Simulation summary

When ordered SnS$_{0.5}$Se$_{0.5}$ (space group R$\bar{3}$m, No. 166) is calculated with LDA, the ΔH$_f$ is -0.48 eV/atom. We ran GGA-PBE on Tm$_2$YFe$_{13}$B$_2$ (space group P6/mmm, No. 191) and found that its V/N is 13.2 A^3/atom. When HfSnO$_4$ (space group Cmmm, No. 65) (at 2.5 GPa) is calculated with GGA-PBE, the calculated band gap is 2.50 eV. We ran PBE+U on Li4Mn3GaO8 (space group C2) and found that its unit-cell edge length a is 10.63 Å, its lattice parameter b is 5.858 Å, its cell parameter along the c axis is 5.290 Å and its cell angle beta (conventional cell) is 113.0 deg. We ran RPBE on Ag3CdNiSe4 (space group P-43m) (spins alternating (001) planes) (remark: doubtful) and found that its ΔE relative to the ferromagnetic (FM) start is 22.98 meV per Ni atom. We ran GGA-PBEsol on wurtzite BP (space group P63mc) and found that its volumetric mass density is 3.005 g/cm3, its mean nearest-neighbour distance is 1.952 Å, its unit-cell edge length a is 3.180 Å, its cell parameter along the c axis is 5.275 Å and its ⟨d$_{NN}$⟩ (B site, 4-fold coordination) is 1.957 Å. Measurements on BP (cubic, F-43m) find a density of 2.9 g/cm³ (298 K). When rock-salt PbSe (space group Fm$\bar{3}$m, No. 225) is calculated with r²SCAN, the V/N is 29.5 A^3/atom. As measured, it has a volume of 28.71 Å³/atom (diffraction). When HfTaSi$_3$Ge (space group Cm, No. 8) is calculated with revTPSS, the calculated band gap is 0.00 eV.